First-principles data

Calculations on In2Ga2SSe3 (No. 160) with BEEF-vdW yield a volume per atom of 29.1 Å³ per atom.
With DFT (PBEsol), we obtain for SrAgGa (No. 44) a volume per atom of 23.5 Å³ per atom.
Calculations on HgZn7S4Se4 (P3m1) with DFT (r2SCAN) yield a volume per atom of 21.9 Å³ per atom.
Calculations on HfAs2O6F2 (P-3m1) with HSE06+D3 yield a volume per atom of 15.3 Å³ per atom.
With MACE-MPA-0 (machine-learned potential), we obtain for CaHfGeO5 (No. 15) (+1% biaxial strain in the (001) plane) a volume per atom of 13.9 Å³ per atom.
With DFT (r2SCAN), we obtain for Ti5AgAl4 (No. 123) a volume per atom of 16.2 Å³ per atom.
Experiment gives Bi2SeO5 (Aem2) a volume of 15.91 Å³/atom (293 K, diffraction). Calculations on α-Bi2SeO5 with rVV10 yield a volume per atom of 16.4 Å³ per atom.
Calculations on CaZnGa4O8 (No. 216) with PET-MAD-S 1.6 (machine-learned potential) yield a volume per atom of 11.0 Å³ per atom.
Calculations on Sn2CuIn (No. 123) with DFT (LDA) yield a volume per atom of 21.4 Å³ per atom.
With DFT (PBEsol), we obtain for ZnInAlS4 (No. 82) (+1.5% biaxial strain in the (100) plane) a volume per atom of 22.4 Å³ per atom.
With DFT (LDA), we obtain for MgSiSb2 (I-42d) a volume per atom of 29.5 Å³ per atom.
Calculations on CsCl-type iron monosilicide (-2% biaxial strain in the (111) plane) with MS0 yield a volume per atom of 9.9 Å³ per atom.
With DFT (PBEsol), we obtain for BaAuSnGe2 (No. 107) a volume per atom of 24.0 Å³ per atom.
Calculations on Cs4Cu4Te3Se (No. 8) with DFT (PBEsol) yield a volume per atom of 39.2 Å³ per atom.
Calculations on SrTe (P63/mmc) (at 6 GPa) with DFT (PBEsol) yield a volume per atom of 32.2 Å³ per atom.
With DFT (r2SCAN), we obtain for Pb2GeSn (No. 25) a volume per atom of 35.3 Å³ per atom.
Calculations on Sc4Se3STe2 (No. 5) (+2% biaxial strain in the (010) plane) with DFT (r2SCAN) yield a volume per atom of 27.2 Å³ per atom.
In experiments on NbPt2 (Immm), the volume is 15.60 Å³/atom (diffraction). Calculations on NbPt2 (No. 71) with r²SCAN+SOC yield a volume per atom of 15.8 Å³ per atom.
When MnAlGe (P4/nmm) is measured, the volume is 15.15 Å³/atom (diffraction). With DFT (PBEsol), we obtain for manganese aluminum germanide (No. 107) a volume per atom of 12.7 Å³ per atom.
Calculations on Hf2SiS6 (No. 162) with r²SCAN+D3(BJ) yield a volume per atom of 21.3 Å³ per atom.
In the lab, Cu2O (Pn-3m) shows a volume of 12.97 Å³/atom (diffraction). Calculations on Cu2O (Cmcm) with DFT (r2SCAN) yield a volume per atom of 13.1 Å³ per atom.
Calculations on Sr3Sc2O6 (No. 139) with r²SCAN+rVV10 yield a volume per atom of 14.9 Å³ per atom.
Calculations on Al2AsSb (No. 115) with DFT (LDA) yield a volume per atom of 25.2 Å³ per atom.
Calculations on MgZn3Se2STe (Pm) with PET-MAD-S 1.6 (machine-learned potential) yield a volume per atom of 24.2 Å³ per atom.
With DFT (r2SCAN), we obtain for CuHg2InTe4 (No. 8) (+2.4% biaxial strain in the (010) plane) a volume per atom of 33.7 Å³ per atom.
With MACE-MPA-0 (machine-learned potential), we obtain for Pb2ZrTiO6 (Cm) (-4.5% biaxial strain in the (010) plane) a volume per atom of 13.6 Å³ per atom.
Calculations on CGe8Si3 (P3m1) with HSEsol yield a volume per atom of 19.8 Å³ per atom.
With optB86b-vdW, we obtain for Mg3Rh4Al (No. 123) a volume per atom of 14.4 Å³ per atom.
With DFT (LDA), we obtain for YGaAs2 (No. 115) a volume per atom of 26.8 Å³ per atom.
With DFT (r2SCAN), we obtain for Li2SnGeTe4 (No. 42) a volume per atom of 31.8 Å³ per atom.
Calculations on Li4CaN2 (No. 166) with DFT (PBEsol) yield a volume per atom of 12.0 Å³ per atom.
Calculations on ZrVBr6 (P-31m) (at 3 GPa) with r²SCAN+D3(BJ)-ATM yield a volume per atom of 26.5 Å³ per atom.